DFT results

1. Ba2InSbSe5 in Cmc21, (110) surface: DFT-r2SCAN (remark: perhaps lowered by a distortion) specific surface energy 0.44 J m-2
2. lead nickel indium oxide (PbNi2InO6) in R3, no. 146: DFT-r2SCAN calculated bandgap energy 0.00 eV
3. TiMnZnGa intermetallic in Pmmm, no. 47: DFT-r2SCAN net magnetic moment μ 0.00 μB/atom
4. CaBi2Te4 in R-3m: DFT-HSE06 calculated smallest direct gap 1.24 eV
5. rhombohedral Y2Ni7: DFT-r2SCAN (remark: the magnetic order is undecided) maximum on-site magnetic moment 0.48 Bohr magnetons, saturation magnetisation μ_0M_s 0.16 T, modulus of the electron spin polarization P(E_F) 41 %, energy of the lowest non-ferromagnetic order relative to the ferromagnetic state 2 meV per magnetic atom [lab value: ordered moment 0.06 μB (polycrystal, for Ni, 4 K, SQUID magnetisation at 50 kOe), net moment 0.0622 μB/atom]
6. potassium indium selenide (KInSe2) in I-42d, no. 122: an independent-particle absorption spectrum (r²SCAN, shifted to HSE06's gap) calculated absorption onset offset E_onset − E_g 0.12 eV, birefringence value (Δn) at λ = 589 nm 0.144, real part of the complex refractive index at 589 nm 2.43
7. cubic Lu2O3: r²SCANh calculated bandgap energy 5.05 eV [lab value: band gap 5.5 eV]
8. cesium mercury oxide (Cs6HgO2) in P-31m, no. 162, (20-21) slab: r²SCAN+rVV10 specific surface energy 0.18 J m-2